Compound & Symmetry & System & expt. & Method & Remark & Atomic volume [Å3/atom] \\
\hline
trigonal Pt$_7$Co$_2$ & P-31m & - & - & OFR2 & - & 14 \\
monoclinic C$_4$H$_4$O$_2$ & P2$_1$ & - & volume = 10.46 Å³/atom (154 K, diffraction) & HSE06+D3 & - & 10 \\
monoclinic CdZn$_3$Hg$_2$Mg$_2$S$_8$ & Pm & - & - & PET-OMAD-S (machine-learned potential) & - & 22 \\
cubic GaSe & Fm-3m & - & GaSe (P63/mmc): volume = 24.13 Å³/atom (diffraction) & SCAN+rVV10 & - & 20 \\
triclinic TiZrHf$_4$S$_2$Se$_{10}$ & P1 & (001) in-plane biaxial strain of +2% & - & rev-vdW-DF2 & - & 25 \\
LaCoSiP & P4/nmm & - & - & r²SCAN & - & 19 \\
trigonal Ni$_2$Au$_7$ & P-31m & - & - & PBEsol & - & 16 \\
monoclinic AgLaSrSe$_3$ & C2/m & (010) in-plane biaxial strain of -0.75% & - & PBEsol & - & 27 \\
monoclinic C$_7$H$_5$F$_2$NO & P2$_1$ & at p = 6 GPa & C7H5F2NO (P21) at ambient pressure: volume = 10.34 Å³/atom (123 K, diffraction) & r²SCAN+D3(BJ)-ATM & - & 8 \\
tetragonal Al$_2$B$_3$N$_5$ & I-4m2 & - & - & revTPSS & - & 8 \\
orthorhombic WTa$_{11}$ & Cmmm & - & - & EAM (force field) & - & 18 \\
Cs2AuP & Cmcm & - & - & SG4 & - & 33 \\
tetragonal CuAgBaSb$_2$ & P4/nmm & - & - & PBEsol & - & 24 \\
tetragonal AlNi$_5$Co & I4mm & - & - & EAM (force field) & doubtful: it relaxed to a cell whose proportions differ from the given one's by over 8% & 12 \\
tetragonal Co$_3$Ru$_3$MoTa & P-4m2 & - & - & PBEsol & - & 13 \\
tetragonal Ni$_2$PdRhSi$_2$ & P4mm & - & - & r²SCAN & - & 12 \\
triclinic C$_6$H$_4$ClNO$_2$ & P1 & - & volume = 11.08 Å³/atom (90 K, diffraction) & HSE06+D3(BJ) & - & 11 \\
Al4Sb3Se & Cmmm & - & - & MACE-MPA-0 (machine-learned potential) & - & 22 \\
monoclinic CoNbHfGe$_2$ & C2/m & (001) in-plane biaxial strain of +2% & - & MACE-MPA-0 (machine-learned potential) & - & 16 \\
monoclinic Pt$_5$Ir & C2/m & at p = 8 GPa & - & HSE06 & - & 15 \\
orthorhombic ZrHfFr$_8$Te$_8$ & Amm2 & - & - & PET-MAD-S 1.6 (machine-learned potential) & - & 53 \\
tetragonal Al$_2$CuCo & I4/mmm & [110] axis strained uniaxially by +1% & - & r²SCAN & - & 12 \\
Ba2TlSbO6 & R-3 & - & - & PET-OMAD-S (machine-learned potential) & - & 15 \\
tetragonal Sr$_2$SiO$_4$ & I4/mmm & - & - & rigid-ion Morse (force field) & - & 12 \\
triclinic HgPb$_3$Te$_4$ & P-1 & C2/m-ordered & - & r²SCAN & doubtful: this method may have relaxed the cell to another structure than the given one & 35 \\
monoclinic Al$_3$GaInSb$_5$ & Cm & (001) in-plane biaxial strain of -0.8% & - & r²SCAN & - & 30 \\
CoFePdNi & P2/m & - & - & r²SCAN & doubtful: the cell isn't fully relaxed & 12 \\
orthorhombic C$_2$HBr$_5$ & Pnma & at p = 1.5 GPa & - & r²SCAN+rVV10+SOC & - & 22 \\
trigonal Hg$_2$Cd$_2$STe$_3$ & P3m1 & - & - & rMS-RPBEl & - & 33 \\
hexagonal Al$_6$Ga$_2$Ir & P-62m & - & - & r²SCAN+rVV10 & - & 16 \\
BaTaIrO6 & P312 & - & - & r²SCAN & - & 16 \\
rhombohedral Hf$_4$N$_3$ & R-3m & - & - & PET-MAD-S 1.6 (machine-learned potential) & - & 13 \\